DFT results

| Crystal | Symmetry | Method | Remark | Result | measured |
|---|---|---|---|---|---|
| Zn3BeS4 | R3m, #160 | HSE | - | theoretical E_g^dir 3.88 eV | - |
| lanthanum stannate pyrochlore | - | HSEsol | - | theoretical E_g^dir 4.59 eV; theoretical band gap with SOC 4.58 eV; theoretical density 6.95 g/cm³; energy relative to competing phases -120 meV per atom | band gap = 4.3 eV (pyrochlore), optical gap = 3.93 eV (cubic, hydrothermal powder, 13 nm crystallites, from absorption edge, UV-vis diffuse reflectance) |
| Zn2ZrO4 | P4_322, #95 | HSE | - | theoretical E_g^dir 4.67 eV; theoretical band gap with SOC 4.66 eV; theoretical density 5.72 g/cm³; energy relative to competing phases 85 meV per atom | - |
| La3AgO6 | P2/m | r²SCANh | - | theoretical E_g^dir 2.38 eV; theoretical band gap with SOC 2.25 eV; theoretical density 6.69 g/cm³; energy relative to competing phases -4 meV per atom | - |
| indium monosulfide (InS) | Pnnm, #58 | HSE | - | theoretical E_g^dir 2.54 eV | smallest direct gap = 2.58 eV (orthorhombic, single crystal, 10 K, optical absorption) |
| Ba3Zn2P4 | C2/m, #12 | HSE | - | theoretical E_g^dir 0.35 eV; theoretical density 4.75 g/cm³; energy relative to competing phases 5 meV per atom | - |
| Ba3Lu2O6 | I4/mmm, #139 | HSE | - | theoretical E_g^dir 3.87 eV; theoretical band gap with SOC 3.87 eV | - |
| MgHfN2 | I4_1/amd, #141 | HSE | - | theoretical E_g^dir 1.79 eV; theoretical band gap with SOC 1.73 eV; theoretical density 8.59 g/cm³; energy relative to competing phases -148 meV per atom | - |
| Sb2SeS2 | R-3m | HSE06+D3 | - | theoretical E_g^dir 0.69 eV; theoretical density 5.38 g/cm³; energy relative to competing phases 85 meV per atom | Sb2SeS2 (alloy, Pnma): band gap = 1.42 eV (film, optical transmission) |
| ZnSnO2 | C2/m, #12 | HSE | - | theoretical E_g^dir 2.81 eV | - |
| TlTbZnTe3 | Cmcm, #63 | r²SCANh | 4f levels left out | theoretical E_g^dir 2.25 eV; theoretical band gap with SOC 1.95 eV | - |
| La3Sc5O12 | Ia-3d | HSE | - | theoretical E_g^dir 5.23 eV; theoretical band gap with SOC 5.22 eV; theoretical density 4.88 g/cm³; energy relative to competing phases 70 meV per atom | - |